Simulation summary

Formula & Space group & experiment & Theory & Calculated band gap [eV] \\
\hline
AgMnF₃ & Pnma & - & r²SCAN+U & 1.8 \\
kesterite-type copper zinc germanium selenide & - & band gap = 1.38 eV (powder, diffuse reflectance) & HSE06 & 1.2 \\
BiSbIBr & No. 12 & - & HSE06 & 1.1 \\
Cs$_{2}$LiAs & No. 63 & - & HSE06 & 1.4 \\
Rb$_{2}$KRhF$_{6}$ & No. 225 & - & GGA-PBE & 2.1 \\
K$_{2}$P$_{4}$O$_{11}$ & No. 5 & - & HSE06 & 7.0 \\
potassium germanium chloride (KGeCl$_{3}$) & No. 19 & - & HSE06 & 4.8 \\
Li$_{5}$CuO$_{4}$ & No. 2 & - & HSE06 & 2.3 \\
LiScS$_{2}$ & No. 141 & - & r²SCANh & 2.3 \\
cubic Laves phase MgCu$_{2}$ & - & band gap = 0 eV (a metal, no gap) & r²SCAN & 0.0 \\
sulvanite-type Cu$_{3}$NbTe$_{4}$ & No. 215 & - & HSE06 & 0.5 \\
SiPN$_{3}$ & No. 9 & - & HSE06 & 5.8 \\
PS4 & P1 & - & r²SCAN+D4 & 1.9 \\
molybdenum borocarbide (Mo$_{2}$BC) & No. 63 & band gap = 0 eV (a metal, no gap) & r²SCAN & 0.0 \\
Rb2Be2PtSe4 & C2/m & - & HSE06 & 2.4 \\
Zr$_{4}$I$_{5}$Br$_{3}$ & No. 8 & - & HSEsol & 0.9 \\
MgPtTe$_{2}$Br$_{2}$ & No. 164 & - & HSE06 & 1.0 \\
CsRb$_{2}$P$_{7}$ & No. 76 & - & HSE06 & 3.0 \\
Rb$_{2}$PH$_{2}$ & No. 8 & - & HSE06 & 2.0 \\
Cs$_{2}$NiSb$_{2}$ & No. 63 & - & HSE06 & 1.4 \\
vanadium(II) bromide (VBr$_{2}$) & No. 166 & - & HSE06 & 4.1 \\
tantalum pentafluoride (TaF$_{5}$) & No. 139 & - & HSE06 & 7.1 \\
KCrSe$_{2}$ & No. 122 & - & r²SCAN & 0.0 \\
MnRe2O8 & Cm & - & r²SCAN+U & 2.9 \\
SrCaFe$_{2}$O$_{6}$ & No. 31 & - & r²SCAN & 0.0 \\
beryllium carbonate (BeCO$_{3}$) & No. 40 & - & PBE0 & 8.7 \\
barium tungstate (BaWO$_{4}$) & No. 180 & - & HSE06 & 6.3 \\
In2AlIrS6 & R3 & - & r²SCANh & 2.3 \\
BiCdO2I & Amm2 & BiCdO2I (alloy, I4/mmm): band gap = 2.52 eV (nanostructure, optical absorption edge) & r²SCAN+rVV10 & 2.1 \\
ThRu2P2 & Pnma & - & HSE06 & 0.6 \\
NiCoFe$_{2}$Se$_{8}$ & No. 2 & - & r²SCAN+rVV10 & 0.0 \\
ZnGeTe$_{2}$ & No. 62 & - & r²SCAN+D4 & 1.4 \\